r2SCAN+D4 predicts that L12 Mn3Ir (space group Pm-3m) has a formation energy per atom of -0.37 eV atom⁻¹.

PBEsol gives celestite (SrSO4) a formation energy per atom of -2.32 eV atom⁻¹. Measurements on SrSO4 (Pnma) find a formation enthalpy of -1444.7 kJ/mol, or -2.4956 eV/atom (298 K).

HSEsol gives defect chalcopyrite ZnGa2S4 a formation energy per atom of -0.88 eV atom⁻¹.

rev-vdW-DF2 predicts that beta-Ti3Au (space group Pm-3n) has a formation energy per atom of -0.39 eV atom⁻¹.

BLYP predicts that tetragonal SrWO4 has a formation energy per atom of -2.87 eV atom⁻¹. Experiment gives SrWO4 (I41/a) a formation enthalpy of -1639 kJ/mol (298 K, Barin's thermochemical tables).

r2SCAN+D4 predicts that Zn3P2S8 (space group P-4n2) has a formation energy per atom of -0.59 eV atom⁻¹.

revPBE predicts that CsErZnTe3 (space group Cmcm) has a formation energy per atom of -1.11 eV atom⁻¹.

optB88-vdW predicts that Ni2TiAl (space group Fm-3m) has a formation energy per atom of -0.64 eV atom⁻¹.

BLYP predicts that InSb2Se4Br (space group C2/m) (remark: it relaxed far from the starting structure) has a formation energy per atom of -0.39 eV atom⁻¹.

vdW-DF-cx gives In2BP3O12 (space group P63/m) a formation energy per atom of -2.16 eV atom⁻¹.

r2SCANh predicts that B20 PtAl (space group P213) has a formation energy per atom of -1.20 eV atom⁻¹. Experiment gives it a formation enthalpy of -1.04 eV/atom (298 K).

BEEF-vdW gives Nd2Te3 (space group Pnma) a formation energy per atom of -1.45 eV atom⁻¹. As measured, Nd2Te3 (phase not stated) has a formation enthalpy of -190 kcal/mol (298 K).

r2SCAN+D4 predicts that orthorhombic PrScO3 has a formation energy per atom of -3.83 eV atom⁻¹.

vdW-DF-cx predicts that BaIn2O4 (space group P21/c) has a formation energy per atom of -2.02 eV atom⁻¹.

HSE06 gives TiMn2 (space group P63/mmc) a formation energy per atom of 0.09 eV atom⁻¹. As measured, it has a formation enthalpy of -87 kJ/mol (give or take 0.023, at 298 K, by drop calorimetry).

r2SCANh predicts that beta-Ga2Se3 has a formation energy per atom of -0.74 eV atom⁻¹. In the lab, Ga2Se3 (phase not stated) shows a formation enthalpy of -406 kJ/mol (298 K, emf cell).

PET-OMATPES (a learned potential that was trained on r2SCAN), at its own relaxed structure and not DFT's predicts that HfPtSn (space group F-43m) has a formation energy per atom of -1.10 eV atom⁻¹.

PBE+D3 gives alpha-V2O5 a formation energy per atom of -2.24 eV atom⁻¹. Experimentally, it has a formation enthalpy of -1551 kJ/mol, or -2.296 eV/atom (orthorhombic, 298 K).

LAK predicts that lacunar spinel GaV4Se8 (space group F-43m) has a formation energy per atom of -0.85 eV atom⁻¹.

r2SCAN+D4 predicts that Na2ZnGe2S6 (space group Cc) has a formation energy per atom of -0.85 eV atom⁻¹.

AM05 predicts that InBr3 (space group C2/m) (remark: it relaxed far from the starting structure) has a formation energy per atom of -0.84 eV atom⁻¹. When it is measured, the formation enthalpy is -97.2 kcal/mol (298 K).

RPBE predicts that cubic perovskite KMnF3 (space group Pm-3m) has a formation energy per atom of -2.54 eV atom⁻¹.

LAK gives Co2MnGe (space group Fm-3m) a formation energy per atom of -0.13 eV atom⁻¹. Measurements on it find a formation enthalpy of -126.4 kJ/mol, or -0.3275 eV/atom (powder, 298 K, high-temperature direct synthesis calorimetry).

BEEF-vdW gives beta-RuP4 a formation energy per atom of -0.43 eV atom⁻¹.

PBE+D3 predicts that tetragonal CsAuCl3 perovskite (space group I4/mmm) has a formation energy per atom of -1.17 eV atom⁻¹.

SCAN gives Mg2Pb (space group Fm-3m) a formation energy per atom of -0.24 eV atom⁻¹. In experiments on Mg2Pb (Fm-3m), the formation enthalpy is -52.72 kJ/mol.

RPBE predicts that spinel ZnMn2O4 has a formation energy per atom of -1.52 eV atom⁻¹. Experimentally, ZnMn2O4 (I41/amd) has a formation enthalpy of -1337 kJ/mol, or -1.9796 eV/atom (hetaerolite, 298.15 K).

B3LYP gives In4Se3 (space group Pnnm) (remark: it relaxed far from the starting structure) a formation energy per atom of -0.59 eV atom⁻¹.

vdW-DF2 gives K3Ta2AsSe11 (space group Cc) a formation energy per atom of -0.75 eV atom⁻¹.

r2SCAN+D3 gives Sm2Mn3Sb4S12 (space group C2/m) (remark: D3 may have made this false) a formation energy per atom of -1.07 eV atom⁻¹.

revPBE+D3 predicts that BiSeI (space group Pnma) has a formation energy per atom of -0.45 eV atom⁻¹. Experiment gives it a formation enthalpy of -27.2 kcal/mol (vapour pressure measurement).

PBE predicts that ferroelectric Sn2P2S6 has a formation energy per atom of -0.36 eV atom⁻¹.